Computed values

According to rSCAN, intermetallic BaMgPd$_{2}$In$_{2}$ (No. 164) (remark: doubtful: it includes the strain energy of another functional's geometry) has a heat of formation of -0.63 eV/atom.
At the PBEsol level, WTa (Fd-3m) (remark: doubtful: two programs disagree under PBEsol) shows an intrinsic resistivity at 300 K of 6.2 μΩ·cm.
At the r2SCAN level, Sr$_{2}$Cu$_{2}$CoO$_{2}$S$_{2}$ (No. 139) (remark: doubtful: the run may have ended in a false, metastable or unconverged electronic or spin state) shows an atomic volume of 15.6 A^3/atom. As measured, it has a volume of 15.68 Å³/atom (diffraction).
At the r2SCAN level, SrBi2ZrO6 (R3) (at 4 GPa) shows a minimum optical phonon frequency ω$_{min}$ at the Γ point (imaginary modes negative) of 83.50 cm-1, a ⟨ε$_{∞}$⟩ of 5.284, a n$_{∞}$ (orientational average) of 2.299 and a birefringence Δn (n$_{e}$ − n$_{o}$) of -0.091.
At the PBEsol level, intermetallic MnCu$_{8}$ (No. 139) (in the MnPt$_{8}$ lattice) shows a magnetization M of 0.47 μB per atom.
At the r2SCAN level, MgAl$_{2}$GeO$_{6}$ (No. 146) shows a computed bandgap of 5.35 eV.
According to BEEF-vdW, Mg3SSe2 (Immm) has a heat of formation of -1.33 eV/atom.
According to LDA, ordered Zn$_{0.5}$Hg$_{0.5}$Se (No. 65) has an atomic volume of 26.2 A^3/atom.
At the LDA level, NaRhF6 (R-3) shows a magnetization M of 0.25 μB per atom.
At the LDA level, Ta2Os (P-3m1) shows a density of states within about 0.2 eV of the Fermi energy of 0.389 states/eV per atom.
At the HSE06 level, Ta4Mo (R-3m) (remark: doubtful: it includes the strain energy of another functional's geometry) shows a heat of formation of -0.09 eV/atom.
At the HSE06 level, Ag$_{2}$BC$_{2}$ (No. 139) shows a second-order elastic constant C$_{33}$ of 38.93 GPa, a second-order elastic constant C$_{44}$ of 4.27 GPa and a Voigt-Reuss-Hill Poisson ratio ν$_{VRH}$ of 0.340.
At the HSE06 level, Mg$_{3}$BeN$_{2}$O (No. 123) shows a computed bandgap of 2.32 eV.
According to r2SCAN, RuSi (ruthenium silicide) (No. 166) has a second-order elastic constant C$_{33}$ of 388.8 GPa, a second-order elastic constant C$_{44}$ of 163.0 GPa, a Voigt-Reuss-Hill Poisson ratio ν$_{VRH}$ of 0.313, a polycrystalline longitudinal sound velocity of 7.151 km s⁻¹, a polycrystalline transverse sound velocity of 3.734 km s⁻¹ and a Debye temperature derived from elastic moduli of 537.3 K.
At the PBEsol level, Ca$_{2}$SnGeTe$_{4}$ (No. 10) shows an atomic volume of 30.2 A^3/atom.
At the PBEsol level, intermetallic Co$_{2}$Al$_{3}$ (No. 164) (remark: without LO-TO splitting) shows a highest Γ-point phonon frequency of 392 cm-1.
According to DD-RSH-CAM, wurtzite ZnTe (P63mc) (+3% biaxial strain in the (11-20) plane) has a computed lowest direct bandgap of 2.049 eV. Measurements on ZnTe (P63mc) find a band gap of 2.3 eV (nanostructure, micro-photoluminescence of single nanowires at room temperature).
At the rMS-RPBEl level, ZnHfN$_{2}$ (zinc hafnium nitride) (No. 156) (uniaxially strained by +4.5% along [0001], zero transverse strain) shows an E$_{strained}$ − E$_{unstrained}$ of 25.84 meV atom⁻¹ and a uniaxial stress (tension positive) of 14.41 GPa.
At the r2SCAN level, Cs2ZnF5 (P4/mmm) (+1% biaxial strain in the (001) plane) shows an a-axis lattice constant of 6.491 Å, a unit-cell edge length c of 4.106 Å, a mass density of 4.091 g cm⁻³, an average nearest-neighbor distance of 2.219 Å, a smallest first-neighbour distance of cesium of 3.104 Å and a longest Cs–X distance (X = first-shell neighbor) of 3.245 Å.
According to HSE06, YRbO$_{2}$ (yttrium rubidium oxide) (No. 166) has a computed bandgap of 2.13 eV.
At the PBEsol level, MgGeO$_{3}$ (No. 155) shows a static relative permittivity of 11.6. In experiments on MgGeO3 (Pbca), the static permittivity is 6.8 (polycrystal, microwave dielectric measurement).
According to HSE06, HgBe4SSe4 (R3m) has a computed lowest direct bandgap of 1.572 eV.
At the r²SCANh level, In3Al3NP5 (P3m1) (+1% uniaxial strain along [1-100]) (remark: doubtful) shows a computed lowest direct bandgap of 0.360 eV.
According to PBEsol, Rb$_{2}$CdGeS$_{4}$ (No. 82) (in the K$_{2}$CdGeS$_{4}$ lattice) (remark: without LO-TO splitting) has a highest Γ-point phonon frequency of 393 cm-1.
According to MS2, intermetallic TiRuNiAl (No. 216) has a density of states within about 0.2 eV of the Fermi energy of 0.749 states/eV per atom and a ⟨v$_{F}$⟩ of 3.182 10⁵ m/s.
At the r2SCAN level, face-centered cubic Al shows a density of states within about 0.2 eV of the Fermi energy of 0.351 states/eV per atom, a ⟨v$_{F}$⟩ of 15.38 10⁵ m/s, a direction-averaged ω$_{p}$ of 12.35 eV and a ρ$_{0λ}$ averaged over transport directions of 5.359 10⁻¹⁶ Ω m². Experimentally, it has a plasma energy of 15 eV and a product of resistivity and mean free path of 7.6 10⁻¹⁶ Ω m² (single crystal, by Fuchs' model, residual resistivity against thickness).
At the r2SCAN level, ZnSiN2 (I-42d) (+3% biaxial strain in the (110) plane) shows an atomic volume of 10.7 A^3/atom.
At the PBEsol level, Ba$_{4}$Hf$_{3}$O$_{10}$ (barium hafnium oxide) (No. 139) (at a pressure of 4 GPa) (remark: without LO-TO splitting) shows a highest Γ-point phonon frequency of 737 cm-1.
At the HSE06 level, intermetallic AlNb$_{2}$W$_{3}$ (No. 123) shows a minimum optical phonon frequency ω$_{min}$ at the Γ point (imaginary modes negative) of 87.18 cm-1.
At the r2SCAN level, Ni3Sb (Pm-3m) shows a heat of formation of -0.09 eV/atom. Measurements on Ni3Sb (δ, Pmmn) find a formation enthalpy of -75.3 kJ/mol.
At the r2SCAN level, CsKRbIrH6 (F-43m) shows an a-axis lattice constant of 8.745 Å, a mass density of 4.526 g cm⁻³ and an average nearest-neighbor distance of 2.070 Å.
According to OFR2, Y$_{2}$ScAlO$_{6}$ (yttrium scandium aluminum oxide) (No. 12) has a hole eff. mass (directional harmonic avg.) of 1.066 m₀.